Simulation summary

* Ti5Co (Cmmm, no. 65): r²SCAN volume 15.6 Å³/atom
* B19 TiPt (Pmma), +2.25% shear strain between [100] and [010]: MEAM (force field) (remark: without LO-TO splitting) highest zone-center phonon 303 cm-1
* ordered In0.75Al0.25P (I-42m, no. 121), biaxial ε∥ = -2.4%, (100) plane: HSE calculated smallest direct gap 2.043 eV [experiment: In0.75Al0.25P (alloy, P63mc): band gap 2.05 eV (nanostructure, 300 K, cathodoluminescence)]
* cuprite cuprous oxide, biaxial ε∥ = +2%, (110) plane: vdW-DF3-opt1 calculated smallest direct gap 0.523 eV [experiment: unstrained Cu2O (cubic, Pn-3m): band gap 2.17 eV (298 K)]
* ScRhCuAu (Pmmm, no. 47): GGA-PBEsol formation energy -0.63 eV/atom
* RbHSe (P21/m): EV93 mean electronic relative permittivity 2.755, long-wavelength refractive index (mean over directions) 1.660
* 2H delafossite copper aluminum oxide, +1.6% (10-10) biaxial strain, out-of-plane dimension fixed: HSE calculated band gap 3.27 eV
* RuPb4P4 (P1, no. 1): rSCAN (remark: doubtful: it includes the strain energy of another functional's geometry) formation energy 0.04 eV/atom